Simulation summary

Calculations on tetragonal CdTe (I-4m2) with PW91 yield a calculated band-gap energy of 0.00 eV. Experimentally, CdTe (F-43m) has a band gap of 1.56 eV (0 K).
With GW (G0W0 from PBE), we obtain for CdI2-type MgI2 (P-3m1) (-1.2% biaxial strain in the (0001) plane) a calculated band-gap energy of 5.01 eV.
Calculations on WMoRu6 (P-6m2) (+2% biaxial strain in the (0001) plane) with DFT-PBE yield a calculated band-gap energy of 0.00 eV.
Calculations on monoclinic AgAu5Sn2 (Pm) (cell parameters taken from AgCu5Sn2) with DFT (LDA) yield a calculated band-gap energy of 0.00 eV.
With DFT-PBE, we obtain for spinel MgAl2S4 a calculated band-gap energy of 2.55 eV. As measured, MgAl2S4 (Pnma) has an optical gap of 4.33 eV (at 13 K, by optical absorption, on a single crystal).
With DFT-PBE, we obtain for orthorhombic ZrSi2NbN4 (Cmmm) a calculated band-gap energy of 0.00 eV.
Calculations on rock-salt LiH (ε_[111] = -1%, uniaxial) with HSE06@PBE yield a calculated band-gap energy of 3.98 eV.
Calculations on SrBaHf2O6 (P4/mmm) (-0.5% uniaxial strain along [110]) with DFT-PBE yield a calculated band-gap energy of 3.70 eV.
With PBE0@PBE, we obtain for α-Al2S3 (P6_1) a calculated band-gap energy of 4.83 eV. In the lab, it shows a band gap of 4.1 eV.
With DFT-r2SCAN, we obtain for cubic Ni3Pt (Fm-3m) a calculated band-gap energy of 0.00 eV.
Calculations on rhombohedral Mg2TiSiO6 (R-3) (R-3 chemical order, 0% hetero-pairs) with DFT-r2SCAN yield a calculated band-gap energy of 4.04 eV.
Calculations on cubic TlGeI3 (Pm-3m) with WC yield a calculated band-gap energy of 0.29 eV.
Calculations on cubic Cs2MoCdF6 (Fm-3m) with DFT-HSE06 yield a calculated band-gap energy of 0.00 eV.
With HSE06@PBE, we obtain for monoclinic Al4N3P (Pm) ((001) in-plane biaxial strain of +1.5%) a calculated band-gap energy of 1.43 eV.
Calculations on SiGe (P-3m1) with DFT-HSE06 yield a calculated band-gap energy of 0.70 eV. Experiment gives Si0.5Ge0.5 (alloy, amorphous) an optical gap of 1.43 eV (film, hydrogenated a-Si,Ge:H, about 50 at.% Ge, magnetron sputtered, Tauc plot).
Calculations on rhombohedral Pb3CdSSe3 (R3m) ((0001) in-plane biaxial strain of +2%) with DFT-PBEsol yield a calculated band-gap energy of 0.30 eV.
With MS2, we obtain for cubic Li (Fm-3m) ((111) biaxial strain, ε_∥ = +3%, ε_⊥ = 0) a calculated band-gap energy of 0.00 eV. Experimentally, unstrained Li (phase not stated) has a band gap of 0 eV (a metal, no gap).
With HSE06@PBE, we obtain for rhombohedral Cs6OCl4 (R-3c) ((0001) in-plane biaxial strain of +1%) a calculated band-gap energy of 3.30 eV.
Calculations on cubic CaPd2 (Fd-3m) (cell parameters taken from BaPd2) with DFT-r2SCAN yield a calculated band-gap energy of 0.00 eV.
Calculations on a 2D sheet of WReS3Se with DFT-PBE yield a calculated band-gap energy of 0.00 eV.
Calculations on GaInY2N4 (P2/m) with PBE0@PBE yield a calculated band-gap energy of 3.41 eV.
Calculations on trigonal MnCo2 (P-3m1) (at 2.5 GPa) with DFT-r2SCAN yield a calculated band-gap energy of 0.00 eV.
With DFT-PBEsol, we obtain for orthorhombic ZrNi7Si8 (Cmmm) a calculated band-gap energy of 0.00 eV.
Calculations on cubic K2TeBr6 (Fm-3m) (at 2 GPa) with DFT-PBE yield a calculated band-gap energy of 1.67 eV. Experiment gives K2TeBr6 (P21/c) at ambient pressure an optical gap of 2.17 eV (optical).
Calculations on monoclinic ordered Sn0.5Ge0.25Si0.25O2 (Pm) ((001) biaxial strain, ε_∥ = +1.5%, ε_⊥ = 0) with GW (G0W0 from PBE) yield a calculated band-gap energy of 2.31 eV.
With HSE06@PBE, we obtain for hexagonal HfSiC2 (P6_3mc) (P3m1 chemical order, 50% hetero-pairs) a calculated band-gap energy of 1.87 eV.
With DFT-PBE, we obtain for a sheet of GeSe (-1% biaxial strain in its plane) a calculated band-gap energy of 0.99 eV.
Calculations on hexagonal LuGaO3 (P6_3/mmc) (ε_[1-100] = -3.6%, uniaxial) with DFT-PBEsol (remark: doubtful) yield a calculated band-gap energy of 2.65 eV.
Calculations on orthorhombic ordered In0.4Ga0.6P0.4As0.6 (Imm2) (ε_[001] = -1.5%, uniaxial) with DFT (LDA) yield a calculated band-gap energy of 0.17 eV.
Calculations on rhombohedral SrAl2SnO6 (R32) (at 12 GPa) with optB88-vdW yield a calculated band-gap energy of 0.87 eV.
Calculations on InAl4GaN6 (P3m1) with HSE06@PBE yield a calculated band-gap energy of 2.74 eV.
Calculations on cubic ordered Al0.75In0.25N (P-43m) with DFT-HSE06 yield a calculated band-gap energy of 3.68 eV.